DFT (PBE) run on TaMo2 in P-3m1 finished: lowest zone-centre optic mode frequency (negative when imaginary) = 160.6 1/cm
hybrid DFT (HSE06) run on zinc-blende GaAs in F-43m finished: theoretical band gap = 0.92 eV; vs experiment: band gap = 1.43 eV (bulk)
DFT (r2SCAN) run on strontium calcium nickel oxide (SrCaNi2O4) in Pmmm, no. 47 finished: maximum spin magnetic moment on a single atom = 1.300 μ_B
PBE+U run on Hf2ZrTiO8 in P2 (remark: doubtful) finished: harmonic mean of the directional hole effective masses = 3.040 m_0
DFT (PBE) run on rutile-type ZrO2 finished: theoretical direct gap Eg,dir = 3.565 eV; vs experiment: ZrO2 (monoclinic, P21/c): smallest direct gap = 5.3 eV (electron energy loss spectroscopy)
WC run on Cu2GaAlO4 in P-3m1 finished: theoretical direct gap Eg,dir = 2.070 eV
PET-OMat-S (machine-learned potential) run on LuGaPAs in Pmm2, -1.6% biaxial strain in the (010) plane finished: average volume per atom = 26.1 A^3/atom
DFT (PBEsol) run on TaSiC2 in P63mc, no. 186 finished: lattice parameter a = 3.191 angstrom, unit-cell edge length c = 11.05 angstrom, crystallographic density Dx = 7.944 g/cc, mean nearest-neighbour distance = 1.957 angstrom, shortest Ta nearest-neighbour distance = 2.042 angstrom, distance from Ta to its farthest first-shell neighbor = 2.151 angstrom
DFT (PBE) run on Al13Os4 in C2/m, -1.5% uniaxial strain along [100] finished: distance from Al to its farthest first-shell neighbor = 3.328 angstrom, mean strain normal to the load axis = 0.366 %
DFT (PBE) run on Sr2RuNbO6 in P4/mmm, +1.6% biaxial strain in the (110) plane finished: strain perpendicular to the (110) plane = -1.267 %
PET-OMAD-S (machine-learned potential) run on hafnium zirconium nitride (HfZr3N4) in Pm-3m, no. 221 finished: Hill-averaged shear modulus GH = 141.3 GPa, E_VRH = 356.3 GPa, C11 = 547.8 GPa, C12 = 99.35 GPa, C44 = 102.8 GPa
DFT (PBE) run on PbSnO3 in Amm2, -3% uniaxial strain along [001] finished: theoretical direct gap Eg,dir = 2.134 eV; vs experiment: unstrained PbSnO3 (Fd-3m): band gap = 2.8 eV (powder, UV-vis diffuse reflectance)
DFT (PBEsol) run on copper zinc hafnium selenide (Cu2ZnHfSe4) in I-4, no. 82 finished: ΔHf = -0.58 eV atom⁻¹
DFT (PBEsol) run on magnesium cadmium zinc telluride (MgCd2ZnTe4) in Pm, no. 6, at 4.5 GPa finished: average volume per atom = 29.6 A^3/atom
PET-OMat-S (machine-learned potential) run on intermetallic RuCuAl2 in P4/mmm, no. 123 finished: lowest zone-centre optic mode frequency (negative when imaginary) = 140.9 1/cm
PET-OMat-S (machine-learned potential) run on Mn2Co4SiSb in R-3m, no. 166 (remark: without LO-TO splitting) finished: ω_max(Γ) = 314 1/cm
MACE-MPA-0 (machine-learned potential) run on Ge2Si3C3Sn2 in R3m, no. 160 finished: ΔHf = 0.32 eV atom⁻¹
DFT (PBE) run on WC-type HfN finished: theoretical band gap = 0.00 eV; vs experiment: HfN (Fm-3m): band gap = 0 eV (a metal, no gap)
rev-vdW-DF2 run on tungsten molybdenum oxide (WMo3O12) in Pm, no. 6 (remark: doubtful: it includes the strain energy of another functional's geometry) finished: ΔHf = -2.11 eV atom⁻¹
MACE-MPA-0 (machine-learned potential) run on tantalum niobium phosphide (Ta2Nb5P7) in C2/m, no. 12 finished: average volume per atom = 15.9 A^3/atom
DFT (PBE) run on Al2SbAs in Pmn21 (remark: without LO-TO splitting) finished: ω_max(Γ) = 353 1/cm
DFT (PBE) run on SnSSe, 2D form, in-plane strain: +1.6%, biaxial finished: strain-induced change in total energy = 4.996 meV per atom, mean normal membrane stress (tension positive) = 1.152 N/m
DFT (PBE) run on tantalum tungsten selenide (TaWSe4), 2D form, εxx = +4.8%, other strain components zero, x ∥ shortest lattice vector finished: mean nearest-neighbour distance = 2.576 angstrom, geometric thickness (center to center of the outermost atoms) = 3.327 angstrom, shortest Ta nearest-neighbour distance = 2.612 angstrom, distance from Ta to its farthest first-shell neighbor = 2.615 angstrom
PBE+D3(BJ) run on Cd5Se2Te3 in R3m, no. 160 finished: ΔHf = -0.41 eV atom⁻¹
PET-OMAD-S+D3(BJ) (machine-learned potential) run on AlB3N4 in Imm2, no. 44, at 3 GPa finished: average volume per atom = 8.9 A^3/atom
rVV10 run on AsSb3 in Cm, no. 8 finished: average volume per atom = 31.2 A^3/atom
DFT (PBE) run on B2Te5 in I4/m, no. 87 finished: ΔHf = 0.20 eV atom⁻¹
DFT (r2SCAN) run on Sn3Si5C4Ge4 in P3m1, no. 156 finished: ΔHf = 0.49 eV atom⁻¹
WC run on indium gallium sulfide (InGaS2), 2D form, in-plane strain: -2%, biaxial (remark: doubtful) finished: harmonic mean of the directional hole effective masses = 3.239 m_0
DFT (PBE) run on intermetallic Mg2CoAg in P4/mmm, no. 123 finished: mean magnitude of the group velocity on the Fermi surface = 4.346 10⁵ m/s
HSE03 run on Sc2SSeTe, 2D form (remark: doubtful) finished: conduction band minimum below the vacuum level = 4.21 eV
DFT (PBE) run on indium scandium aluminum nitride (InSc2AlN4) in P2/m, no. 10 finished: electron band mass = 0.52 m_0